Simulation summary

Crystal & Symmetry & System & Theory & Remark & Result & expt. \\
\hline
La2Co3Ge & R-3m & - & hybrid DFT (HSE06) & - & formation energy 0.08 eV atom⁻¹ & - \\
CaCu3Ge & P4mm & - & DFT-PBEsol & without LO-TO splitting & ω_max(Γ) 281 cm⁻¹ & - \\
La2AlZn & Cmmm & - & hybrid DFT (HSE06) & - & average volume per atom 27.4 Å3/atom & - \\
LuScTe2BrCl & Pmm2 & (001) biaxial strain, ε = +1.5% & TASK & - & calculated direct gap E_g,dir 1.783 eV & - \\
ZnO & - & uniaxial [1-100] strain of +1% & DFT (r2SCAN) & - & calculated direct gap E_g,dir 1.223 eV & unstrained ZnO (hexagonal, P63mc): band gap 3.35 eV \\
hexagonal diamond Si & P6_3/mmc & (0001) biaxial strain, ε = +1.5% & hybrid DFT (HSE06) & - & calculated direct gap E_g,dir 1.438 eV & Si (Fd-3m): smallest direct gap 3.29 eV (at 300 K, by electroreflectance, on a single crystal) \\
CsRbNaAlH6 & F-43m & (001) biaxial strain, ε = +1% & DFT (LDA) & - & calculated band gap 1.99 eV & - \\
H3OBr & R3m & - & rVV10 & doubtful: it relaxed to a cell whose proportions differ from the given one's by over 8% & average volume per atom 12.9 Å3/atom & - \\
HfZr2C3 & P3m1 & +1.6% equibiaxial strain in (0001), other strain components zero & DFT (r2SCAN) & - & E(ε) − E(0) 8.946 meV atom⁻¹; avg. in-plane stress (+ = tension) 5.336 GPa & - \\
CsScS2O8 & P-3m1 & - & SevenNet-0 (machine-learned potential) & - & formation energy -2.10 eV atom⁻¹ & CsScS2O8 (phase not stated): formation enthalpy -2592 kJ/mol \\
ScIn2S4 & Imma & - & PET-MAD-S 1.6 (machine-learned potential) & - & average volume per atom 23.6 Å3/atom & - \\
ordered PbGe0.2Sn0.8 & I-4m2 & external pressure of 4 GPa & OFR2 & - & average volume per atom 33.4 Å3/atom & - \\
NbZr5C6 & P-3m1 & - & DFT-PBEsol & - & C33 467.4 GPa; C44 193.4 GPa; Poisson's ratio ν_H in the Hill approximation 0.209; longitudinal wave velocity of the polycrystalline aggregate 8.408 km/s; polycrystalline transverse sound velocity 5.098 km/s; θ_D from elastic constants 724.5 K & - \\
WRuNi2 & P4/mmm & - & LAK & - & formation energy 0.07 eV atom⁻¹ & - \\
CoNi3 & R-3m & (0001) biaxial strain, ε = +1.6% & hybrid DFT (HSE06) & - & calculated band gap 0.00 eV & - \\
PbSc2RuO6 & R3 & - & r2SCAN+rVV10 & - & formation energy -2.45 eV atom⁻¹ & - \\
Ca3CdO4 & Pm-3m & - & MACE-MPA-0 (machine-learned potential) & - & G_H 66.54 GPa; Hill-averaged Young's modulus 164.5 GPa; highest Γ-point phonon frequency of the simulation cell 370.5 cm⁻¹; CaO–CdO mixing energy (Fm-3m endmembers as reference) -18.52 meV atom⁻¹; Poisson's ratio ν_H in the Hill approximation 0.236; longitudinal wave velocity of the polycrystalline aggregate 6.604 km/s & - \\
W4Rh & I4/m & - & SevenNet-l3i5 (machine-learned potential) & - & C44 119.3 GPa; Poisson's ratio ν_H in the Hill approximation 0.370; longitudinal wave velocity of the polycrystalline aggregate 4.686 km/s; polycrystalline transverse sound velocity 2.128 km/s; θ_D from elastic constants 283.3 K & - \\
LaBi2O4Br & P4/mmm & - & DFT-PBEsol & doubtful & lattice thermal conductivity in the c direction at 300 K 1.093 W/(m K) & - \\
Cs2Sn2O3 & R-3m & - & GAM & without LO-TO splitting & ω_max(Γ) 592 cm⁻¹ & - \\
Cd2HgZnSe3S & Pmm2 & -2.4% biaxial strain in the (001) plane & hybrid DFT (HSE06) & - & unit-cell parameter a 4.093 Å; cell length b 8.279 Å; unit-cell edge length c 6.164 Å; ρ 6.040 g/cm^3; nearest-neighbor distance averaged over all atoms 2.514 Å; shortest center-to-vertex distance in the Hg coordination polyhedron 2.634 Å & - \\
KAgGa2S4 & I-42m & - & DFT-PBEsol & doubtful & hole effective mass m_h* harmonically averaged over directions 1.495 m_e & - \\
W5GeSi4 & P4/mmm & - & PET-MAD-S 1.6 (machine-learned potential) & - & C44 138.3 GPa; Poisson's ratio ν_H in the Hill approximation 0.348; longitudinal wave velocity of the polycrystalline aggregate 5.112 km/s; polycrystalline transverse sound velocity 2.470 km/s; θ_D from elastic constants 341.4 K & - \\
Rb5AgO2Te & P4/mmm & - & GAM & - & formation energy -0.81 eV atom⁻¹ & - \\
YMnIr2Al & I-4m2 & - & HSEsol & not the ground state & calculated band gap 0.00 eV & - \\
ordered Nb2Te0.5Se0.5 & Imma & - & DFT (LDA) & - & average volume per atom 19.9 Å3/atom & - \\
TaPt2 & Immm & external pressure of 6 GPa & HSEsol & - & calculated band gap 0.00 eV & - \\
Ni3C & R-3c & +2% equibiaxial strain in (10-10), other strain components zero & DFT (r2SCAN) & - & nearest-neighbor distance averaged over all atoms 1.880 Å; shortest center-to-vertex distance in the Ni coordination polyhedron 1.877 Å; longest Ni–X distance (X = first-shell neighbor) 1.889 Å & - \\
CaZnIn & I4/mmm & - & PET-OMat-S (machine-learned potential) & without LO-TO splitting & ω_max(Γ) 163 cm⁻¹ & - \\
CaIrNiSi2 & I-4m2 & - & PET-OMat-S (machine-learned potential) & - & average volume per atom 16.1 Å3/atom & - \\
Cs2MgI3Br & Immm & - & vdW-DF-C09 & - & average volume per atom 41.7 Å3/atom & - \\
SrO2 & Cmcm & +2.25% uniaxial strain along [001] & DFT (LDA) & - & mean clamped-ion dielectric constant 2.884; orientationally averaged refractive index in the long-wavelength limit 1.698 & - \\